RuB (P6₃/mmc) was studied in r2SCAN, where its density ρ equals 9.215 g/cm^3, its mean NN distance equals 2.118 angstrom, its unit-cell parameter a equals 3.384 angstrom, its lattice parameter c equals 4.067 angstrom and its avg. NN distance at the Ru site (6 neighbors) equals 2.202 angstrom.
Ta₂Si (P4/nmm) was studied in r2SCAN, where its density ρ equals 13.13 g/cm^3, its mean NN distance equals 2.607 angstrom, its unit-cell parameter a equals 3.727 angstrom, its lattice parameter c equals 7.102 angstrom and its average first-shell bond length around the Ta site equals 2.672 angstrom. Experimentally, Ta2Si (I4/mcm) has a density of 13.554 g/cm³ (X-ray).
Within r2SCAN, NiAl₇ (Fm3̄m) is found to have a density ρ of 3.463 g/cm^3, a mean NN distance of 2.758 angstrom, a unit-cell parameter a of 7.802 angstrom and an avg. NN distance at the Ni site (12 neighbors) of 2.758 angstrom.
Within r2SCAN, HfNiCuIn (F4̄3m) (-2% biaxial strain in the (001) plane) is found to have a density ρ of 11.27 g/cm^3, a mean NN distance of 2.711 angstrom, a shortest center-to-vertex distance in the Ni coordination polyhedron of 2.711 angstrom, a maximum distance from Ni to its first-shell neighbors of 2.711 angstrom and an εzz (z normal to the (001) plane) of 2.799 %.
Within r2SCAN+D3(BJ), Al₄TeSe₂S (Pm) is found to have a density ρ of 3.398 g/cm^3, a mean NN distance of 2.423 angstrom, a unit-cell parameter a of 6.525 angstrom, a lattice parameter b of 3.787 angstrom, a lattice parameter c of 8.694 angstrom and a β angle of the conventional unit cell of 104.5 °.
Bi₂Sb₄O₈Se (P1̄) was studied in HSE06, where its density ρ equals 5.593 g/cm^3, its mean NN distance equals 2.039 angstrom, its unit-cell parameter a equals 6.837 angstrom, its lattice parameter b equals 7.339 angstrom, its lattice parameter c equals 8.053 angstrom and its avg. NN distance at the Se site (12 neighbors) equals 3.473 angstrom.
Ta3Ga (P4/mmm) was studied in r2SCAN, where its density ρ equals 14.87 g/cm^3, its mean NN distance equals 2.807 angstrom, its unit-cell parameter a equals 3.377 angstrom, its lattice parameter c equals 5.996 angstrom and its avg. NN distance at the Ga site (14 neighbors) equals 2.989 angstrom.
Within r2SCAN, Ti₃SnC (Pm3̄m) is found to have a density ρ of 6.020 g/cm^3, a mean NN distance of 2.290 angstrom, a unit-cell parameter a of 4.230 angstrom and an avg. NN distance at the Sn site (12 neighbors) of 2.991 angstrom.
Within r2SCAN, HfCoGe₂Si₂ (R3m) is found to have a density ρ of 7.569 g/cm^3, a mean NN distance of 2.383 angstrom, a unit-cell parameter a of 3.726 angstrom, a lattice parameter c of 24.02 angstrom and an avg. NN distance at the Hf site (8 neighbors) of 2.804 angstrom.
Gd₃GaO (Pm3̄m) (-1.2% uniaxial strain along [001]) was studied in PBEsol (remark: not the ground state), where its density ρ equals 8.988 g/cm^3, its mean NN distance equals 2.532 angstrom, its shortest center-to-vertex distance in the Gd coordination polyhedron equals 2.321 angstrom, its maximum distance from Gd to its first-shell neighbors equals 2.355 angstrom and its average transverse strain equals 0.246 %.
Within r2SCAN, Pb₇SnTe₈ (P4/mmm) is found to have a density ρ of 7.776 g/cm^3, a mean NN distance of 3.245 angstrom, a unit-cell parameter a of 6.515 angstrom, a lattice parameter c of 13.03 angstrom and an avg. NN distance at the Te site (6 neighbors) of 3.258 angstrom.
Ba₂Cd₃Ag (R3̄m) was studied in r2SCAN, where its density ρ equals 6.776 g/cm^3, its mean NN distance equals 3.299 angstrom, its unit-cell parameter a equals 6.210 angstrom, its lattice parameter c equals 15.84 angstrom and its avg. NN distance at the Cd site (6 neighbors) equals 3.134 angstrom.
Au₃TaSe₄ (P4̄3m) was studied in r2SCAN, where its density ρ equals 8.038 g/cm^3, its mean NN distance equals 2.534 angstrom, its unit-cell parameter a equals 6.080 angstrom and its avg. NN distance at the Ta site (4 neighbors) equals 2.499 angstrom.
Within r2SCAN+rVV10, PbClI (P3m1) is found to have a density ρ of 5.660 g/cm^3, a mean NN distance of 3.023 angstrom, a unit-cell parameter a of 4.461 angstrom, a lattice parameter c of 6.293 angstrom and an avg. NN distance at the Pb site (6 neighbors) of 3.073 angstrom.
NbW3RuC5 (P3m1) was studied in r2SCAN, where its density ρ equals 12.72 g/cm^3, its mean NN distance equals 2.169 angstrom, its unit-cell parameter a equals 2.928 angstrom, its lattice parameter c equals 14.16 angstrom and its avg. NN distance at the Ru site (6 neighbors) equals 2.169 angstrom.
LiMg₂NS (P4/mmm) was studied in r2SCAN, where its density ρ equals 2.533 g/cm^3, its mean NN distance equals 2.180 angstrom, its unit-cell parameter a equals 4.112 angstrom, its lattice parameter c equals 3.940 angstrom and its avg. NN distance at the Mg site (2 neighbors) equals 2.056 angstrom.
Within r2SCAN, Na2MgZnSTe2 (Cm) is found to have a density ρ of 3.697 g/cm^3, a mean NN distance of 2.592 angstrom, a unit-cell parameter a of 14.05 angstrom, a lattice parameter b of 4.269 angstrom, a lattice parameter c of 7.450 angstrom and a β angle of the conventional unit cell of 121.8 °.
Within r2SCAN, Ti₆Nb₃NiPd₂ (Cmmm) is found to have a density ρ of 7.218 g/cm^3, a mean NN distance of 2.721 angstrom, a unit-cell parameter a of 4.478 angstrom, a lattice parameter b of 13.43 angstrom, a lattice parameter c of 6.407 angstrom and a mean separation ⟨d⟩ between palladium and its 8 closest neighbors of 2.740 angstrom.
Within r2SCAN, Bi₈Pd₃Rh (C2/m) is found to have a density ρ of 11.55 g/cm^3, a mean NN distance of 2.926 angstrom, a unit-cell parameter a of 9.575 angstrom, a lattice parameter b of 9.600 angstrom, a lattice parameter c of 6.972 angstrom and a β angle of the conventional unit cell of 110.1 °.
In₂Al₃AsP₄ (R3m) was studied in r2SCAN, where its density ρ equals 3.677 g/cm^3, its mean NN distance equals 2.408 angstrom, its unit-cell parameter a equals 4.021 angstrom, its lattice parameter c equals 49.29 angstrom and its avg. NN distance at the P site (4 neighbors) equals 2.455 angstrom.
Within r2SCAN, SnPb₃CGe₃ (P3m1) is found to have a density ρ of 7.312 g/cm^3, a mean NN distance of 2.562 angstrom, a unit-cell parameter a of 4.239 angstrom, a lattice parameter c of 14.16 angstrom and an average first-shell bond length around the Pb site of 2.640 angstrom.
V6CN5 (Amm2) was studied in r2SCAN, where its density ρ equals 5.785 g/cm^3, its mean NN distance equals 1.922 angstrom, its unit-cell parameter a equals 5.358 angstrom, its lattice parameter b equals 8.519 angstrom, its lattice parameter c equals 4.876 angstrom and its average first-shell bond length around the V site equals 1.999 angstrom.
Within r2SCAN, ordered AlAs₀.₄Sb₀.₆ (R3m) is found to have a density ρ of 4.033 g/cm^3, a mean NN distance of 2.546 angstrom, a unit-cell parameter a of 4.227 angstrom and an avg. NN distance at the Al site (4 neighbors) of 2.592 angstrom.
Within r2SCAN, Co₄Al₃GaGe₄ (I4mm) is found to have a density ρ of 6.645 g/cm^3, a mean NN distance of 2.449 angstrom, a unit-cell parameter a of 5.562 angstrom, a lattice parameter c of 10.94 angstrom and an avg. NN distance at the Co site (12 neighbors) of 2.565 angstrom.
Sr₂AuAs (R3̄m) was studied in r2SCAN, where its density ρ equals 5.706 g/cm^3, its mean NN distance equals 3.147 angstrom, its unit-cell parameter a equals 4.631 angstrom, its lattice parameter c equals 21.02 angstrom and its closest interatomic contact involving gold equals 3.308 angstrom.
NaLiCdTiO4 (I-4) was studied in r2SCAN, where its density ρ equals 3.962 g/cm^3, its mean NN distance equals 1.951 angstrom, its unit-cell parameter a equals 5.009 angstrom, its lattice parameter c equals 8.494 angstrom, its mean separation ⟨d⟩ between sodium and its 4 closest neighbors equals 2.297 angstrom and its mean separation ⟨d⟩ between lithium and its 4 closest neighbors equals 2.002 angstrom.
RuRh₇ (Fm3̄m) was studied in r2SCAN, where its density ρ equals 12.46 g/cm^3, its mean NN distance equals 2.685 angstrom, its unit-cell parameter a equals 7.594 angstrom and its avg. NN distance at the Rh site (12 neighbors) equals 2.685 angstrom.
LiVOsSn (F4̄3m) was studied in r2SCAN, where its density ρ equals 10.31 g/cm^3, its mean NN distance equals 2.677 angstrom, its unit-cell parameter a equals 6.183 angstrom and its avg. NN distance at the Sn site (8 neighbors) equals 2.677 angstrom.
Pb2ZnI6 (P-31m) was studied in HSE06+D3, where its density ρ equals 5.577 g/cm^3, its mean NN distance equals 2.963 angstrom, its unit-cell parameter a equals 7.740 angstrom, its lattice parameter c equals 7.122 angstrom and its avg. NN distance at the Zn site (6 neighbors) equals 2.888 angstrom.
Within r2SCAN, ScIn₂BN₄ (C2/m) is found to have a density ρ of 6.467 g/cm^3, a mean NN distance of 2.053 angstrom, a unit-cell parameter a of 10.49 angstrom, a lattice parameter b of 2.973 angstrom, a lattice parameter c of 5.671 angstrom and a β angle of the conventional unit cell of 97.45 °.
SrZn2As2 (P-3m1) was studied in PBEsol, where its density ρ equals 5.588 g/cm^3, its mean NN distance equals 2.641 angstrom, its unit-cell parameter a equals 4.191 angstrom, its lattice parameter c equals 7.193 angstrom and its avg. NN distance at the As site (4 neighbors) equals 2.539 angstrom. Experimentally, SrZn2As2 (P-3m1) has a = 4.223, c = 7.268 Å (powder X-ray diffraction).
HfZr5C (Cm) was studied in r2SCAN, where its density ρ equals 7.277 g/cm^3, its mean NN distance equals 2.272 angstrom, its unit-cell parameter a equals 5.673 angstrom, its lattice parameter b equals 9.905 angstrom, its lattice parameter c equals 5.252 angstrom and its β angle of the conventional unit cell equals 90.19 °.